Simulation summary

Compound, Space group, Case, Method, Remark, Refractive index, Birefringence, experimental value
zinc blende CuBr, -, -, DFT-HSE06, "of the electrons alone, at long wavelengths", 2.04, 0.000, refractive index 2.116 (at 589 nm)
wolframite-type MnMoO4, P2/c, -, B3LYP, "of the electrons alone, at long wavelengths", 2.31, 0.253, "MnMoO4 (C2/m): refractive index 2.11 (mean index, strongly birefringent)"
langasite-type Sr3Ga3TaSi2O14, -, -, HSEsol, "of the electrons alone, at long wavelengths", 1.77, 0.0506, -
alpha-CsCl, Pm-3m, -, PBE+D3, "of the electrons alone, at long wavelengths", 1.68, 0.000, "refractive index 1.639 (powder, at 589 nm, grain immersion in white light)"
rhombohedral Sb2Te3, -, r2SCAN+rVV10 optimized structure, r²SCAN+rVV10 with independent particles and HSE06's gap, at long wavelengths, 6.20, 0.581, refractive index 9 (trigonal)
tetragonal KN3, I4/mcm, -, DFT (LDA), "of the electrons alone, at long wavelengths", 1.66, 0.252, "size of the birefringence 0.14 (at 589 nm, approximate value)"
Sr2CuO2Br2, I4/mmm, -, DFT-HSE06, "of the electrons alone, at long wavelengths", 1.90, 0.180, -
layered perovskite Sr2Nb2O7, Cmc21, at the r2SCAN+D4 geometry, DFT-r2SCAN, "of the electrons alone, at long wavelengths", 2.09, 0.128, "refractive index 2.06 (at 589 nm, least principal value)"